Formula; Symmetry; Case; Method; Remark; Result; measured
Ag₂Au₆BiSb; C2; -; r2SCAN meta-GGA; -; volume 19.5 Å³ per atom; -
AgAuNiIn; P3m1; -; PET-OMat-S (machine-learned potential); -; formation energy 0.11 eV per atom; -
CeNF; R-3m; on the lattice of ThNF; DFT (PBEsol); -; "hole mass (harmonic mean over directions) 1.562 m_e; shear modulus (Hill average) 42.25 GPa; Young's modulus (Hill average) 102.9 GPa; elastic constant C11 149.6 GPa; elastic constant C12 50.69 GPa"; -
cadmium metaborate (CdB₂O₄); I4/m; on the lattice of MgB2O4; mTASK; -; hole mass (harmonic mean over directions) 1.374 m_e; -
lanthanum diselenide (LaSe₂); Pma2; -; TM; doubtful: it includes the strain energy of another functional's geometry; formation energy -1.86 eV per atom; -
Nb2AuC; P63/mmc; +2% biaxial strain in the (11-20) plane; DFT (PBEsol); -; volume 14.9 Å³ per atom; -
Ta2Ti2WRu3; P4mm; -; r²SCAN+SOC; -; volume 15.4 Å³ per atom; -
Ge₂Sn₃C₃; Pm; +0.75% uniaxial strain along [100]; PET-OMAD-S (machine-learned potential); -; volume 17.6 Å³ per atom; -
La₄Al₂O; I4/mmm; +3.6% shear strain between [110] and [001]; HSE06 hybrid DFT; -; calculated band gap 0.00 eV; -
HfGeO4; I41/a; +2.4% biaxial strain in the (110) plane; r²SCAN0; -; "calculated smallest direct gap 7.189 eV; median energy of the optical transitions 12.55 eV"; -
C4H3N3; Pc; +3% uniaxial strain along [001]; HSE06+D3; doubtful; hole mass (harmonic mean over directions) 6.066 m_e; -
Sr₄Ni₃P; Pmm2; -; HISS+SOC; -; calculated band gap 0.00 eV; -
NbTiIr₆; P-6m2; -; PET-OMAD-S (machine-learned potential); -; bulk modulus 319 GPa; -
SrMnP; P4/nmm; at 4.5 GPa; SevenNet-l3i5 (machine-learned potential); doubtful: it relaxed to a cell whose proportions differ from the given one's by over 8%; "shear modulus (Hill average) 31.52 GPa; Young's modulus (Hill average) 82.88 GPa; elastic constant C11 181.8 GPa; elastic constant C12 48.73 GPa; elastic constant C13 54.10 GPa; elastic constant C33 68.87 GPa"; -
dibarium ferrite (Ba₂Fe₂O₅); P4/mmm; -; PBEsol+DMFT; not the ground state; "largest lasting moment of a d shell in the paramagnet 4.631 μB; largest instantaneous moment of a d shell 4.666 μB"; -
CaTiSeO6; P312; on the lattice of CaGeSeO6; r2SCAN meta-GGA; -; "mean distance to the nearest neighbour 1.869 Å; mean distance from the Ti site to its 6 nearest neighbours 1.934 Å"; -
MgZnSeTe; R3m; -; DFT (PBEsol); -; "elastic constant C13 31.18 GPa; elastic constant C33 89.51 GPa; elastic constant C44 14.19 GPa; Poisson's ratio (Hill average) 0.333; longitudinal speed of sound in a polycrystal 3.928 km/s; transverse speed of sound in a polycrystal 1.965 km/s"; -
Sr₃TiPbO₇; I4mm; -; r²SCAN+rVV10; -; formation energy -2.75 eV per atom; -
MgCd2Hg2Se5; I-4m2; +1.6% biaxial strain in the (001) plane; revM11; doubtful: the k-mesh, or the interpolation on it, may be too coarse; calculated smallest direct gap 5.915 eV; -
Rb₂TiWN₄; I-4; +1% biaxial strain in the (001) plane; LAK; -; hole mass (harmonic mean over directions) 0.719 m_e; -
BiSbO4; Cmmm; -; CHGNet 0.3.0 (machine-learned potential); -; volume 14.7 Å³ per atom; BiSbO4 (C2/c): volume = 12.86 Å³/atom (293 K, diffraction)
Ag2AlGaTe4; Pc; -; PET-OMat-S (machine-learned potential); -; volume 31.6 Å³ per atom; -
ordered In₀.₇₅Ga₀.₂₅N; R-3m; at 7.5 GPa; SCAN0; -; calculated band gap 2.69 eV; -
RhSn₂; Fm-3m; -; DFT-LDA; -; formation energy -0.44 eV per atom; -
Nb₃B₄; Immm; -; vdW-DF; -; formation energy -0.73 eV per atom; -
Fe3Ni; Cmmm; -; r2SCAN meta-GGA; -; volume 11.5 Å³ per atom; -
Ru₂MoNiAl₄; P4mm; -; DFT (PBEsol); -; volume 13.3 Å³ per atom; -
cesium hexafluorostannate(IV) (Cs₂SnF₆); Fm-3m; -; SevenNet-l3i5 (machine-learned potential); -; "longitudinal speed of sound in a polycrystal 2.157 km/s; transverse speed of sound in a polycrystal 1.096 km/s; elastic Debye temperature 129.1 K"; -
AgHg₂GaTe₄; I-42m; -1.5% biaxial strain in the (001) plane; mBEEF; -; volume 32.2 Å³ per atom; -
Cs2Rb2TeSe; P21/m; -; r2SCAN meta-GGA; -; mean electron effective mass 0.33 electron masses; -
MoReS₂Te₂; Cm; +3.6% shear strain between [001] and [010]; HSE03; -; density of states within about 0.4 eV of the Fermi level 0.181 states/eV per atom; -
SnGe₂Si₃N₈; Cc; -; DFT (PBEsol); -; static dielectric constant 9.9; -